First-principles data

LDA predicts that AlVNb (Imma, orthorhombic) has an average DOS within approximately ±0.4 eV of the Fermi level of 0.914 states/eV per atom.
r²SCAN predicts that rhombohedral NbLiO3 (R3c, rhombohedral) (+1% biaxial strain parallel to (0001)) has a cell parameter a of 5.189 Å, a length of lattice vector c of 13.81 Å, a density ρ of 4.575 g/cc, an average distance from each atom to its closest neighbor of 1.921 Å, a shortest O–neighbor distance in the first coordination shell of 1.881 Å and a first-shell O bond distance (max.) of 2.249 Å. Experiment gives unstrained NbLiO3 (R3c) a density of 4700 kg/m³ (single crystal, trigonal 3m). Experiment gives unstrained NbLiO3 (hexagonal, R3c) a = 5.15, c = 13.86 Å (single crystal).
LDA predicts that bismuthinite (Bi2S3) (Pnma) has a V/N of 24.0 A^3/atom. In experiments on it, the volume is 25.35 Å³/atom (diffraction).
HSE06 gives Ga2In3P3Sb2 (R3m, rhombohedral) (+3% uniaxial deformation along [1-100]) a theoretical bandgap of 0.00 eV.
HSE12 predicts that CdSe (Fm-3m, cubic) (+2% biaxial strain parallel to (001)) (remark: doubtful) has a theoretical bandgap of 0.71 eV. Measurements on unstrained CdSe (hexagonal, P63mc) find a band gap of 1.7 eV.
r²SCAN gives Sc2Ag2S3Se (C2, monoclinic) (-1% biaxial strain parallel to (001)) a cell parameter a of 12.94 Å, a b of 5.803 Å, a length of lattice vector c of 5.903 Å, a density ρ of 4.013 g/cc, an average distance from each atom to its closest neighbor of 2.485 Å and a shortest Se–neighbor distance in the first coordination shell of 2.563 Å.
r²SCAN predicts that Sn2Ti2O7 (C2/m, monoclinic) has a min. optical phonon freq. at Γ (imag. as negative) of 80.49 cm⁻¹.
sX-LDA gives SnPtLaLi (F-43m, cubic) (with the lattice vectors of LiScPtSn) a theoretical bandgap of 0.86 eV.
PBEsol predicts that AlZnIrTi (F-43m, cubic) (-1% uniaxial deformation along [111]) has an energy relative to the unstrained structure of 1.471 meV/atom and a uniaxial normal stress (compression negative) of -3.090 GPa.
HSE06 predicts that AlGaInAs3 (P6_3mc, hexagonal) has a theoretical smallest direct gap of 0.939 eV.
r²SCAN+D3(BJ) predicts that CdNbI4 (C2/m, monoclinic) (remark: doubtful: the cells may be in different spin or electronic states, so their differences needn't come from the stated change; without LO-TO splitting) has a highest phonon wavenumber at q = 0 (without LO–TO splitting) of 208 cm⁻¹.
TM predicts that ScBiO3 (R3c, rhombohedral) has a theoretical bandgap of 3.03 eV.
HSE06 gives HgMg2SeTe2 (Cm, monoclinic) a density ρ of 5.086 g/cc, an average distance from each atom to its closest neighbor of 2.677 Å, a cell parameter a of 14.84 Å, a b of 4.498 Å, a length of lattice vector c of 6.305 Å and a conventional unit cell angle β of 115.1 deg.
PBEsol predicts that CuCo3W2 (R-3m, rhombohedral) (with the lattice vectors of Nb2Co3Cu) (remark: without LO-TO splitting) has a highest phonon wavenumber at q = 0 (without LO–TO splitting) of 391 cm⁻¹.
HSE06 predicts that Sn2CaSb (P4/mmm, tetragonal) (-4.5% equibiaxial strain in (001), other strain components zero) (remark: doubtful) has an average band velocity magnitude at EF of 8.477 10⁵ m/s and an energy relative to the unstrained structure of 46.24 meV/atom.
WC predicts that ordered Mg0.5Zn0.5Zr (P4mm, tetragonal) has an E_form of -0.12 eV per atom.
LDA gives Al3W8B (P422, tetragonal) an average DOS within approximately ±0.4 eV of the Fermi level of 0.650 states/eV per atom.
r²SCAN predicts that Pd3Pt (Cmmm, orthorhombic) has an E_form of -0.03 eV per atom.
PBEsol predicts that CaSbO2Cl (P21/m) (+1% biaxial strain in the (001) plane) has an energy relative to the unstrained structure of 1.023 meV/atom and an average in-plane stress (σxx + σyy)/2 (tensile > 0) of 0.870 GPa.
PBEsol gives Mg2SnS3O (Cm) a min. optical phonon freq. at Γ (imag. as negative) of 73.36 cm⁻¹.
SevenNet-0 (machine-learned potential) predicts that PbCaSeO6 (P312, trigonal) has a c44 of 32.25 GPa, a Voigt-Reuss-Hill Poisson ratio ν_VRH of 0.314, a vL (polycrystal) of 5.013 km s⁻¹, a polycrystalline shear wave velocity of 2.608 km s⁻¹ and a Debye temperature (elastic) of 362.1 K.
PET-OMAD-S (machine-learned potential) gives IrCu5 (R32) (remark: without LO-TO splitting) a highest phonon wavenumber at q = 0 (without LO–TO splitting) of 251 cm⁻¹.
PET-MAD-S 1.6 (machine-learned potential) predicts that K2Te (Fm-3m, cubic) (under uniaxial strain of +4.5% in the [001] direction, other dimensions fixed) has an energy relative to the unstrained structure of 6.849 meV/atom and a uniaxial normal stress (compression negative) of 1.070 GPa.
MACE-MPA-0+D3(BJ) (machine-learned potential) predicts that Hg6Se5S (C2, monoclinic) has a modulus of rigidity (Hill average) of 12.75 GPa, an aggregate Young's modulus Y (VRH) of 33.50 GPa, a max. Γ phonon freq. (computed cell) of 299.7 cm⁻¹, a mixing energy relative to HgSe and HgS in the P3221 structure of 1.738 meV/atom, a Voigt-Reuss-Hill Poisson ratio ν_VRH of 0.313 and a vL (polycrystal) of 2.322 km s⁻¹.